Computed values

formula  space group  case  method  remark  result  experiment
PdPt6V  P4/mmm, tetragonal  neutral vacant vanadium site, 32-atom supercell, elemental reference states  GGA-PBEsol  -  defect formation energy 2.91 eV  -
(11-20)-oriented NiAs-type CoSb surface  P6_3/mmc, hexagonal  5.7 Å thick  PBEsol+DMFT  -  largest long-lived d-shell local moment in the paramagnetic state 0.730 μ_B; maximum short-time (τ = 0) d-shell moment 1.526 μ_B; quasiparticle mass enhancement 1/Z 2.128  -
InPt2Sc  -  (110) thin film, t ≈ 7 Å, outermost In atoms replaced with Sn  GGA-PBEsol  doubtful  work function 4.29 eV  -
InSc2Y3N6  P4mm, tetragonal  neutral yttrium-on-indium antisite, 48-atom supercell, elemental reference states  GGA-PBEsol  -  defect formation energy -4.09 eV  -
Ga2Pd2ScY  P-3m1, trigonal  -  WC  doubtful: it includes the strain energy of another functional's geometry  heat of formation -0.89 eV atom⁻¹  -
Zn3BaP3  Pm-3n, cubic  -  r2SCAN+SOC  -  density of states within about 0.4 eV of the Fermi energy 0.173 states/eV per atom  -
(1 1 0)-oriented PtSmSi surface  I4_1md, tetragonal  5.9 Å thick  MACE-MPA-0 (machine-learned potential)  -  surface energy σ 1.19 J m-2  -
(0 0 1)-oriented InNaSi2O6 surface  C2/c, monoclinic  5.1 Å thick  GGA-PBEsol  -  CBM depth below vacuum 4.70 eV  -
(0 0 1)-oriented IrK2O4 surface  C2/m, monoclinic  5.8 Å thick  r2SCAN+D3(BJ)  -  net magnetic moment μ 0.14 μB/atom  -
MoSi2-type Au2Al  I4/mmm  (100) surface, 10.0 Å film  GGA-PBEsol  -  surface energy σ 1.41 J m-2  -
TaMoN  R3m  -  BEEF-vdW  -  density of states within about 0.2 eV of the Fermi energy 0.620 states/eV per atom; average Fermi velocity 3.579 10⁵ m/s  -
Hf3S2SeTe3  -  neutral vacant sulfur site in a sheet, 36-atom supercell, elemental reference states  HSE  doubtful: it includes the strain energy of another functional's geometry  defect formation energy 4.27 eV  -
Al2Ti5C3  R-3m, rhombohedral  substitutional nitrogen on the carbon site (site 2 of 2), 16.7% N substitution  v2-sregTM  -  density of states within about 0.4 eV of the Fermi energy 0.361 states/eV per atom  -
Si3C  Cmcm, orthorhombic  -  r²SCAN  -  density of states within about 0.2 eV of the Fermi energy 0.076 states/eV per atom  -
Al9Co2Sr  P6/mmm, hexagonal  substitutional iron on the cobalt site, 1-in-4 replacement  WC  doubtful: it includes the strain energy of another functional's geometry  substitutional energy 0.53 eV  -
Au6Pd  P4/mmm, tetragonal  -  rev-vdW-DF2  -  density of states within about 0.4 eV of the Fermi energy 0.305 states/eV per atom  -
Ag2K3F7  Ccce, orthorhombic  -  MS-PBEl  doubtful: it includes the strain energy of another functional's geometry  heat of formation -1.89 eV atom⁻¹  -
Cd8S5SeTe2  Pmm2, orthorhombic  neutral vacant cadmium site (site 1 of 6), 32-atom supercell, elemental reference states  GGA-PBEsol  doubtful  defect formation energy 2.60 eV  -
Ge6SnSe8  R-3, rhombohedral  nanosheet, number of layers: 1  r2SCAN+rVV10  -  mean nearest-neighbour distance 2.529 angstrom; vertical height h between the lowest and highest atoms 2.956 angstrom; unit cell dimension a 9.160 angstrom  -
Pd2PtSrAs  C2/m, monoclinic  substitutional lanthanum on the strontium site, 1-in-6 replacement  r²SCAN  -  density of states within about 0.4 eV of the Fermi energy 0.439 states/eV per atom  -
Cu2CaSi  R-3m, rhombohedral  -  LDA  -  elastic tensor component C13 25.36 GPa; elastic tensor component C33 109.6 GPa; elastic tensor component C44 22.12 GPa; Poisson's ratio (Hill) 0.262; polycrystalline longitudinal sound velocity 5.394 km s⁻¹; isotropic aggregate VS 3.065 km s⁻¹  -
(0 0 1)-oriented orthorhombic perovskite VYbO3 surface  -  5.2 Å thick  HSE12  doubtful: the result may have an error that comes from the set-up or the analysis  maximum site-projected spin moment 1.330 μ_B  -
inverse perovskite InSc3N  -  substitutional beryllium on the indium site, 1-in-8 replacement  r²SCAN  -  unit cell dimension a 4.450 angstrom; mean distance between the dopant and its 12 nearest neighbours 3.090 angstrom; volume change per atom -0.918 %  -
(1 1 0)-oriented Cu9Ag surface  Pmmm, orthorhombic  6.3 Å thick  r²SCAN  -  surface energy σ 1.42 J m-2  -
AuPt3La4  Pmm2, orthorhombic  -  r²SCAN  -  density of states within about 0.4 eV of the Fermi energy 0.752 states/eV per atom  -
YbAu3  Pmmn  (001) surface, 5.2 Å film  MACE-MPA-0 (machine-learned potential)  doubtful: the cells may differ in a second way, such as a distortion that only some of them made, so their differences needn't come from the stated change  surface energy σ 0.55 J m-2  -
Pb2SeTe  Pmn21  (100) surface, 9.1 Å film  r²SCAN  -  CBM depth below vacuum 3.68 eV  -
ordered GaTe0.5Se0.5  P-6m2, hexagonal  neutral vacant tellurium site, 32-site supercell  HSE06+D3(BJ)  -  calculated widest DOS gap near the Fermi level EF 0.558 eV; calculated E_LUMO − E_HOMO 0.558 eV  GaTe0.5Se0.5 (alloy, monoclinic, C2/m): band gap 1.8 eV (nanostructure, photoluminescence)
(10-11)-oriented Ag2Pd3Y3 surface  P6_3/mcm, hexagonal  11.0 Å thick  HSE  -  calculated band-gap energy 0.00 eV  -
YbMn2Ge2  I4/mmm  (100) surface, 7.8 Å film  mBEEF  4f moments left out  density of states within about 0.2 eV of the Fermi energy 0.794 states/eV per atom; spin polarization near the Fermi level -22.83 %; maximum site-projected spin moment 3.502 μ_B  -
GaAlGe2S6  P312, trigonal  -  PET-MAD-S 1.6+D3(BJ) (machine-learned potential)  -  heat of formation -0.70 eV atom⁻¹  -
AlIn6P6As  R3m, rhombohedral  substitutional gallium on the indium site (site 1 of 6), 1-in-18 replacement  r²SCAN  -  unit cell dimension a 4.135 angstrom; lattice parameter c 71.03 angstrom; mean distance between the dopant and its 4 nearest neighbours 2.396 angstrom; volume change per atom -1.127 %  -